## hexagonal AgBr [P6₃/mmc, #194]
r2SCAN results
calculated minimum vertical gap between the valence and conduction bands: 1.24 eV
lab value: AgBr (phase not stated): smallest direct gap = 4.44 eV (4.2 K, exciton peak plus binding energy, optical absorption)

## La12Ni5Sn2 [Imm2]
r2SCAN results
E_form: -0.35 eV per atom

## orthorhombic TiBiKS₄ [Pmma, #51]
r²SCAN+rVV10 results
V/N: 27.3 Å³/atom

## CsCoCl4 [C2/c]
r²SCAN+rVV10 results
mass per unit volume: 3.57 g/cc
energy relative to the most stable decomposition products: 103 meV atom⁻¹
cohesion energy: 3.20 eV per atom

## Cs2CaMgF6 [Fm-3m]
r²SCAN+rVV10 results
calculated electronic band gap: 8.39 eV

## rhombohedral Eu₂O₂H [R3m, #160]
PBE results
magnetic moment: 2.80 μB/atom

## monoclinic VFeCs₂F₆ [C2, #5]
r²SCAN+U results
mass per unit volume: 4.37 g/cc
energy relative to the most stable decomposition products: 79 meV atom⁻¹

## tetragonal MnK₂Cl₅ [I4mm, #107]
r²SCAN+U results
maximum local moment m_max: 3.73 Bohr magnetons
magnetization: 0.20 T
energy gain of the FM state over the most stable alternative spin configuration: 9 meV per magnetic atom

## tetragonal Be₂FeTiGe [I4/mmm, #139]
r2SCAN results
V/N: 11.9 Å³/atom

## monoclinic MnCo₃F₁₂ [C2/c, #15]
r²SCAN+U results
mass per unit volume: 3.98 g/cc
energy relative to the most stable decomposition products: 20 meV atom⁻¹

## tetragonal ZnCu₂O₂ [P4₁2₁2, #92]
r2SCAN results
magnetic moment: 0.00 μB/atom

## Li4RhAlGe2 [P-4m2]
r2SCAN results
mass per unit volume: 4.50 g/cc
cohesion energy: 3.31 eV per atom
density of states at the Fermi level: 0.24 per eV per atom

## orthorhombic Si₂As₂H [Pbam, #55]
r2SCAN results
V/N: 21.4 Å³/atom

## Co6H [P-31m]
r2SCAN results
V/N: 9.4 Å³/atom

## tetragonal CuBa₂NaO₄ [P4/mmm, #123]
r2SCAN results
magnetic moment: 0.00 μB/atom

## monoclinic NbFeI₆ [Cm, #8]
r²SCAN+U results
mass per unit volume: 4.87 g/cc
energy relative to the most stable decomposition products: 61 meV atom⁻¹

## CaTh2Ni2 [P63/mmc]
r²SCAN+rVV10 results
mass per unit volume: 7.40 g/cc
energy relative to the most stable decomposition products: 181 meV atom⁻¹
cohesion energy: 5.07 eV per atom
density of states at the Fermi level: 0.95 per eV per atom

## tetragonal FeSO₄ [P4₂/mmc, #131]
r²SCAN+U results
magnetic moment: 0.00 μB/atom

## trigonal NbAl₂LaBa₂O₉ [P3̄m1, #164]
r2SCAN results
calculated electronic band gap: 3.33 eV

## antifluorite PbMg₂
r²SCAN+rVV10 results
V/N: 26.3 Å³/atom
lab value: volume = 26.38 Å³/atom (293 K, diffraction)

## Mg3Sc2Si3O12 [I-42d]
r2SCAN results
calculated electronic band gap: 5.40 eV

## Mg5N3Br [P-6m2]
r2SCAN results
mass per unit volume: 3.06 g/cc
cohesion energy: 3.63 eV per atom

## monoclinic CrMnCdO₄ [C2/c, #15]
r²SCAN+U results
mass per unit volume: 5.77 g/cc
energy relative to the most stable decomposition products: 6 meV atom⁻¹

## cubic InLu₃N₄ [Pm3̄m, #221]
r2SCAN results
E_form: -1.51 eV per atom